Computed values

We ran CHGNet 0.3.0 (machine-learned potential) on marcasite-type RuP2 and found that its average volume per atom is 15 Å^3/atom. When RuP2 (Pnnm) is measured, the volume is 14.42 Å³/atom (diffraction).
When Pt6SiGe2 (P-6, hexagonal) is calculated with SevenNet-0 (machine-learned potential), the average volume per atom is 16 Å^3/atom.
We ran PET-OMat-S (machine-learned potential) on CsLiAu2S2 (C2/m, monoclinic) and found that its average volume per atom is 33 Å^3/atom.
We ran MACE-MPA-0 (machine-learned potential) on PtAgPb (Imma, orthorhombic) and found that its average volume per atom is 21 Å^3/atom.
We ran PBE+D3(BJ) on HfSeTe (P3m1, trigonal) and found that its average volume per atom is 26 Å^3/atom.
We ran PET-MAD-S 1.6+D3(BJ) (machine-learned potential) on MgPb3I8 (P2/m, monoclinic) and found that its average volume per atom is 40 Å^3/atom.
When YAl3N4 (Cmmm, orthorhombic) is calculated with MACE-MPA-0 (machine-learned potential), the average volume per atom is 10 Å^3/atom.
We ran DFT (PBE) on Ga4In4AsP3Sb4 (P3m1) and found that its average volume per atom is 29 Å^3/atom.
When hexagonal close-packed Ni is calculated with DFT-LDA, the average volume per atom is 10 Å^3/atom. As measured, Ni (Fm-3m) has a volume of 10.94 Å³/atom (293 K, diffraction).
When In3P2As (Imm2, orthorhombic) is calculated with RPBE, the average volume per atom is 29 Å^3/atom.
When hexagonal GaTe (P63/mmc, hexagonal) is calculated with rev-vdW-DF2, the average volume per atom is 31 Å^3/atom. As measured, GaTe (C2/m) has a volume of 29.94 Å³/atom (diffraction).
We ran PET-OMat-S (machine-learned potential) on NiPt3As8 (R-3) and found that its average volume per atom is 18 Å^3/atom.
We ran DFT (PBEsol) on MnFePdNi (P4mm, tetragonal) and found that its average volume per atom is 12 Å^3/atom.
We ran PET-OMat-S (machine-learned potential) on Ge3Si (P-4m2, tetragonal) and found that its average volume per atom is 23 Å^3/atom.
We ran rigid-ion Morse (force field) on Ba2ZrTiO6 (P4mm, tetragonal) (remark: doubtful) and found that its average volume per atom is 14 Å^3/atom.
We ran MACE-MPA-0 (machine-learned potential) on Cu3Sn (P63/mmc, hexagonal) and found that its average volume per atom is 15 Å^3/atom. Measurements on Cu3Sn (Cmcm) find a volume of 14.29 Å³/atom (293 K, diffraction).